Calculated properties

| crystal | symmetry | system | experiment | method | volume [Å³/atom] |
|---|---|---|---|---|---|
| cubic NV | - | - | volume 8.82 Å³/atom (293 K, diffraction) | DFT (PBE) | 9 |
| Mn3Ni9Ga4 | P4/mmm | +0.8% biaxial strain in the (001) plane | - | DFT (PBE) | 12 |
| Ge₄S₂SeTe | Pm | +2% biaxial strain in the (001) plane | - | rev-vdW-DF2 | 24 |
| In₆NP₃Sb₂ | P3m1 | -1.6% uniaxial strain along [1-100] | - | r2SCAN meta-GGA | 27 |
| La₂O₆RuSc | P4/mmm | - | - | MACE-MPA-0 (machine-learned potential) | 13 |
| Al₂NP | R3m | -0.5% uniaxial strain along [1-100] | - | PET-OMAD-S (machine-learned potential) | 15 |
| Sb2Te3 | R-3m | at 1.5 GPa | Sb2Te3 (R-3m) at ambient pressure: volume 31.97 Å³/atom (302 K, diffraction) | CHGNet 0.3.0+D3(BJ) (machine-learned potential) | 30 |
| Cu₂O₂Sr | I4₁/amd | +1% biaxial strain in the (001) plane | - | DFT-LDA | 14 |